{"compound": "Ga2La", "space_group": "P6/mmm, #191", "method": "anisotropic Eliashberg theory in r2SCAN", "anisotropic Migdal–Eliashberg critical temperature T_c calculated with r²SCAN [K]": 2.6}
{"compound": "As2CaMn2", "space_group": "I4/mmm, #139", "method": "r2SCAN+rVV10", "volume per atom [A^3/atom]": 20}
{"compound": "GeHMnNd", "space_group": "P4/nmm, #129", "method": "r²SCAN", "remark": "4f moments left out", "maximum magnetic moment on an individual atom [Bohr magnetons]": 3.73, "saturation magnetisation μ_0M_s [T]": 0.00, "Fermi-level spin polarization magnitude [%]": 0.0, "energy by which FM order is favored over the best competing order [meV per magnetic atom]": -226}
{"compound": "CeCrO6Os", "space_group": "P312, #149", "method": "r2SCAN+U", "maximum magnetic moment on an individual atom [Bohr magnetons]": 2.36, "saturation magnetisation μ_0M_s [T]": 0.00, "energy by which FM order is favored over the best competing order [meV per magnetic atom]": -37}
{"compound": "BaMg2N2", "space_group": "P-3m1, #164", "method": "r²SCAN", "volume per atom [A^3/atom]": 16}
{"compound": "clinocervantite (O2Sb)", "lab value": "O2Sb (Pna21): band gap = 3.26 eV (powder, UV-vis absorption at room temperature)", "method": "HSE06", "calculated E_g^dir [eV]": 3.66}
{"compound": "NSbTh", "space_group": "P4/nmm, #129", "method": "r²SCAN", "density [g/cm³]": 9.50, "formation energy with respect to competing phases [meV per atom]": 415, "atomisation energy per atom [eV/atom]": 5.48, "DOS(E_F) [per eV per atom]": 0.13}
{"compound": "HNi6", "space_group": "P-31m, #162", "method": "r²SCAN", "volume per atom [A^3/atom]": 9}
{"compound": "H2V2Zr", "space_group": "I-4, #82", "method": "PBE", "total magnetic moment per atom [μB/atom]": 0.0}
{"compound": "UO3", "space_group": "P63/mmc", "lab value": "UO3 (γ, monoclinic): density = 8.01 g/cm³", "method": "r2SCAN+rVV10", "density [g/cm³]": 7.70, "formation energy with respect to competing phases [meV per atom]": 546, "atomisation energy per atom [eV/atom]": 6.33}
{"compound": "F2FeI2Zn", "space_group": "I4_122, #98", "method": "r2SCAN+U", "enthalpy of formation [eV/atom]": -1.5}
{"compound": "La2ZnIrO6", "space_group": "P21/c", "method": "r²SCAN", "enthalpy of formation [eV/atom]": -2.5}